We ran SevenNet-0 (machine-learned potential) on GeZrTi₂O₈ [I4̄m2] and found that its volume per atom is 12.1 A^3/atom.
We ran PBE on Ni3Cu5 [P2/m] and found that its volume per atom is 11.4 A^3/atom.
Experiment gives MnPd (P4/mmm) a volume of 14.84 Å³/atom (diffraction). When L10 MnPd is calculated with CHGNet 0.3.0 (machine-learned potential) (remark: not the ground state; doubtful: it relaxed to a cell whose proportions differ from the given one's by over 8%), the volume per atom is 15.2 A^3/atom.
We ran MACE-MPA-0 (machine-learned potential) on GaCu₃ [Pm3̄m] and found that its volume per atom is 12.7 A^3/atom.